| Formula | Symmetry | Method | Remark | Result | expt. |
|---|---|---|---|---|---|
| C16H15N3O | P2_1 | r2SCAN+rVV10 | - | calculated minimum direct band gap 3.32 eV | - |
| K3CrO3F3 | R3 | r²SCAN | - | calculated minimum direct band gap 2.80 eV | - |
| TlAgIrF6 | C2 | HSE | - | calculated minimum direct band gap 2.04 eV | - |
| CuPO3 | R-3 | HSE | - | calculated minimum direct band gap 3.73 eV; calculated SOC-corrected band gap 3.58 eV | - |
| K2TcI4Cl2 | C2/m | HSE | - | calculated minimum direct band gap 1.95 eV | - |
| Nd3AgSiS7 | P6_3 | HSE | 4f levels left out | calculated minimum direct band gap 2.79 eV | - |
| CH4N6 | P2_1/c | HSE | - | calculated minimum direct band gap 5.46 eV; calculated SOC-corrected band gap 5.39 eV | - |
| GaS | P-6m2 | HSE | - | calculated minimum direct band gap 2.73 eV; calculated SOC-corrected band gap 2.39 eV | GaS (P63/mmc): smallest direct gap 2.79 eV (powder, diffuse reflectance); GaS (beta polytype, hexagonal, P63/mmc): band gap 2.59 eV (77 K) |
| PbGaBrCl4 | C2/m | HSE | - | calculated minimum direct band gap 4.47 eV; calculated SOC-corrected band gap 3.96 eV; calculated direct band gap with SOC 4.00 eV | - |
| MgSn(SO4)3 | R3c | HSE | - | calculated minimum direct band gap 4.60 eV; calculated SOC-corrected band gap 4.60 eV; calculated direct band gap with SOC 4.60 eV | - |
| YAuSe2 | Ima2 | HSE | - | calculated minimum direct band gap 1.66 eV; calculated SOC-corrected band gap 1.42 eV; calculated direct band gap with SOC 1.61 eV | - |
| KHgI | P4/nmm | HSE | - | calculated minimum direct band gap 1.98 eV; calculated SOC-corrected band gap 0.91 eV; calculated direct band gap with SOC 1.91 eV | - |
| RbSb2F7 | P2_1/c | HSE | - | calculated minimum direct band gap 5.67 eV; calculated SOC-corrected band gap 5.62 eV; calculated direct band gap with SOC 5.62 eV | - |
| C8H20N10Ni | P2_1/c | r2SCAN+rVV10 | - | calculated minimum direct band gap 2.59 eV | - |
| C2H8NCl | P2_1/m | HSE | - | calculated minimum direct band gap 7.13 eV; calculated SOC-corrected band gap 7.12 eV | - |
| AcAlOsO6 | P312 | HSE | - | calculated minimum direct band gap 1.56 eV | - |
| GaV2O6 | Cm | HSE | - | calculated minimum direct band gap 1.93 eV | - |
| GaAl4Sb5 | Imm2 | HSE | - | calculated minimum direct band gap 1.84 eV; calculated SOC-corrected band gap 1.37 eV; calculated direct band gap with SOC 1.62 eV | Al0.8Ga0.2Sb (alloy, F-43m): band gap 1.49 eV (300 K, cast ingot, p-type 8.6e17 to 2.8e18 cm-3, optical) |
| Sr2Fe2F10·H2O | Cmce | HSE | - | calculated minimum direct band gap 5.10 eV | - |
| chiolite-type Na5Fe3F14 | P4/mnc | r2SCAN+U | - | calculated minimum direct band gap 3.43 eV | - |
| Sr7Os4O19 | C2/m | HSE | - | calculated minimum direct band gap 0.44 eV | - |
| Tl3Nd2YTe6 | C2/m | HSE | 4f levels left out | calculated minimum direct band gap 1.77 eV; calculated SOC-corrected band gap 0.84 eV; calculated direct band gap with SOC 1.59 eV | - |
| W2MoSe4S2 | P3m1 | HSE | - | calculated minimum direct band gap 0.74 eV; calculated SOC-corrected band gap 0.47 eV; calculated direct band gap with SOC 0.47 eV | - |
| TaNbS4 | Pm | HSE | - | calculated minimum direct band gap 0.65 eV | - |
| CsYCoS3 | Cmcm | r2SCAN+rVV10 | - | calculated minimum direct band gap 1.03 eV | - |
| Ca2(CN2)I2 | C2/m | HSE | - | calculated minimum direct band gap 4.99 eV; calculated SOC-corrected band gap 4.79 eV; calculated direct band gap with SOC 4.81 eV | - |
| K2Al2As2O7 | P-3m1 | r²SCAN | - | calculated minimum direct band gap 4.87 eV | - |
| Rb2K2OAt2 | I4/mmm | HSE | - | calculated minimum direct band gap 2.02 eV; calculated SOC-corrected band gap 1.99 eV; calculated direct band gap with SOC 1.99 eV | - |
| KCaCoH6 | F-43m | HSE | - | calculated minimum direct band gap 4.38 eV; calculated SOC-corrected band gap 4.32 eV | - |
| ZrS2IBr | P-1 | HSE | - | calculated minimum direct band gap 2.27 eV; calculated SOC-corrected band gap 2.16 eV; calculated direct band gap with SOC 2.24 eV | - |
| C4H11Br2N | Pnma | HSE | - | calculated minimum direct band gap 5.51 eV; calculated SOC-corrected band gap 5.38 eV; calculated direct band gap with SOC 5.38 eV | - |
| Sc2CrHfS6 | R3 | HSE | - | calculated minimum direct band gap 1.56 eV; calculated SOC-corrected band gap 1.51 eV | - |